ZrSSe (P3m1), -1.2% uniaxial strain along [11-20]
functional: PET-OMAD-S+D3(BJ) (machine-learned potential)
lowest optical-branch frequency at the BZ center (negative for an imaginary mode): 127.2 cm^-1

rutile GeO2 (P42/mnm), -3% biaxial strain in the (001) plane, other dimensions held
functional: PBE
lowest optical-branch frequency at the BZ center (negative for an imaginary mode): 129.3 cm^-1
orientationally averaged electronic relative permittivity εr,∞: 4.266
static refractive index n(0) averaged over directions: 2.065
measured: unstrained GeO2 (P42/mnm): electronic permittivity 4.1 (in the basal plane); unstrained GeO2 (tetragonal, rutile, P42/mnm): refractive index 2.05

MgZn4S5 (R3m)
functional: PET-OMAD-S (machine-learned potential)
lowest optical-branch frequency at the BZ center (negative for an imaginary mode): 41.90 cm^-1

monoclinic InAl2GaSe6 (Cm)
functional: SevenNet-0 (machine-learned potential)
remark: doubtful: it relaxed to a cell whose proportions differ from the given one's by over 8%
lowest optical-branch frequency at the BZ center (negative for an imaginary mode): 32.90 cm^-1

GaIn4N5 (R3m)
functional: PET-OMat-S (machine-learned potential)
lowest optical-branch frequency at the BZ center (negative for an imaginary mode): 54.47 cm^-1

cubic Cs2NiAuF6 (Fm-3m)
functional: CHGNet 0.3.0 (machine-learned potential)
lowest optical-branch frequency at the BZ center (negative for an imaginary mode): -51.91 cm^-1

rhombohedral Bi2S3 (R-3m), ε_biax = -1.5% in the (0001) plane
functional: PET-MAD-S 1.6+D3(BJ) (machine-learned potential)
lowest optical-branch frequency at the BZ center (negative for an imaginary mode): 40.90 cm^-1

rhombohedral ZnHgTe2 (R3m)
functional: PET-OMAD-S (machine-learned potential)
lowest optical-branch frequency at the BZ center (negative for an imaginary mode): 24.51 cm^-1

orthorhombic MgCo2O3 (Cmc2_1)
functional: rigid-ion Morse (force field)
lowest optical-branch frequency at the BZ center (negative for an imaginary mode): 78.30 cm^-1

TlBiS2 (R-3m), -2.4% uniaxial strain along [11-20]
functional: LDA
lowest optical-branch frequency at the BZ center (negative for an imaginary mode): 51.51 cm^-1

rock-salt TiN (Fm-3m), uniaxial [001] strain of -2%
functional: GFN1-xTB (tight binding)
lowest optical-branch frequency at the BZ center (negative for an imaginary mode): 265.6 cm^-1

HfZrSnO6 (P3m1)
functional: SevenNet-0 (machine-learned potential)
lowest optical-branch frequency at the BZ center (negative for an imaginary mode): 85.86 cm^-1